{"formula": "trigonal HfSnTe₄", "sg": "P3m1", "case": "1:1 superlattice", "xc": "PBEsol", "density [g/cm^3]": 7.317, "average nearest-neighbor distance ⟨dNN⟩ [Å]": 2.898, "unit cell dimension a [Å]": 3.980, "lattice parameter c [Å]": 13.36, "mean Sn–neighbor distance (6 nearest neighbors) [Å]": 2.918, "mean Hf–neighbor distance (6 nearest neighbors) [Å]": 2.879}
{"formula": "monoclinic In₄HgSeTeS", "sg": "P2/m", "case": "1:1 superlattice", "xc": "r²SCAN", "density [g/cm^3]": 7.117, "average nearest-neighbor distance ⟨dNN⟩ [Å]": 2.897, "unit cell dimension a [Å]": 7.154, "b-axis lattice constant [Å]": 4.187, "lattice parameter c [Å]": 7.386, "lattice angle β of the conventional cell [degrees]": 108.6}
{"formula": "CoNiIr4Si4", "sg": "P-3m1", "case": "2 + 2 superlattice", "xc": "r²SCAN", "density [g/cm^3]": 12.50, "average nearest-neighbor distance ⟨dNN⟩ [Å]": 2.375, "unit cell dimension a [Å]": 3.917, "lattice parameter c [Å]": 19.98, "mean Ni–neighbor distance (6 nearest neighbors) [Å]": 2.443, "mean Co–neighbor distance (6 nearest neighbors) [Å]": 2.434}
{"formula": "tetragonal LaLuK₂F₈", "sg": "P4/mmm", "case": "1:1 superlattice", "xc": "PBEsol", "density [g/cm^3]": 4.796, "average nearest-neighbor distance ⟨dNN⟩ [Å]": 2.394, "unit cell dimension a [Å]": 3.904, "lattice parameter c [Å]": 12.36, "mean La–neighbor distance (8 nearest neighbors) [Å]": 2.384, "mean Lu–neighbor distance (8 nearest neighbors) [Å]": 2.302}
{"formula": "orthorhombic Ni₃HgAlGa", "sg": "Pmmm", "case": "2:2 superlattice", "xc": "r²SCAN", "density [g/cm^3]": 10.09, "average nearest-neighbor distance ⟨dNN⟩ [Å]": 2.501, "unit cell dimension a [Å]": 2.928, "b-axis lattice constant [Å]": 9.218, "lattice parameter c [Å]": 11.55, "mean Al–neighbor distance (8 nearest neighbors) [Å]": 2.463}
{"formula": "orthorhombic YSeS", "sg": "Pmmn", "case": "2:2 superlattice", "xc": "r²SCAN", "density [g/cm^3]": 4.554, "average nearest-neighbor distance ⟨dNN⟩ [Å]": 2.541, "unit cell dimension a [Å]": 5.559, "b-axis lattice constant [Å]": 13.06, "lattice parameter c [Å]": 8.034, "mean Se NN distance [Å]": 2.576}
{"formula": "tetragonal AuAlSn", "sg": "P4₂/mmc", "case": "1:1 superlattice", "xc": "PBEsol", "density [g/cm^3]": 8.837, "average nearest-neighbor distance ⟨dNN⟩ [Å]": 2.756, "unit cell dimension a [Å]": 4.436, "lattice parameter c [Å]": 6.543, "mean Al–neighbor distance (4 nearest neighbors) [Å]": 2.756, "mean Sn–neighbor distance (4 nearest neighbors) [Å]": 2.756}
{"formula": "A15 Mo3Si", "sg": "Pm-3n", "xc": "r²SCAN", "density [g/cm^3]": 8.973, "average nearest-neighbor distance ⟨dNN⟩ [Å]": 2.517, "unit cell dimension a [Å]": 4.890, "mean Mo–neighbor distance (14 nearest neighbors) [Å]": 2.841, "experiment": "density 8.9 g/cm³ (A15), a = 4.886 Å (diffraction)"}